Sb2AsS2 (space group C2/m), +1.5% biaxial strain in the (100) plane
functional: r2SCAN+D3(BJ)
mean atomic volume: 24.9 Å³ per atom
expt.: unstrained Sb2AsS2 (C2/m): volume 24.04 Å³/atom (diffraction)

Nb2WSi3C6 (space group No. 156), +1% strain applied along the [1-100] axis
functional: DFT-PBEsol
mean atomic volume: 11.9 Å³ per atom

Hf2CSb (space group P63/mmc)
functional: vdW-DF-cx
mean atomic volume: 17.1 Å³ per atom

GeMoSe3Te (space group No. 6)
functional: DFT (LDA)
mean atomic volume: 22.5 Å³ per atom

Ta-Cu-Al compound TaCuAl (space group No. 74)
functional: MACE-MPA-0 (machine-learned potential)
mean atomic volume: 14.4 Å³ per atom

manganese aluminum (space group No. 221)
functional: DFT (LDA)
mean atomic volume: 12.0 Å³ per atom

titanium tantalum carbide (Ti3TaC3) (space group No. 63), -1.6% biaxial strain parallel to (010)
functional: DFT-r2SCAN
mean atomic volume: 11.4 Å³ per atom

Ti3PtS8 (space group R-3m), +3% biaxial strain in the (0001) plane
functional: HSE06+D3
mean atomic volume: 20.6 Å³ per atom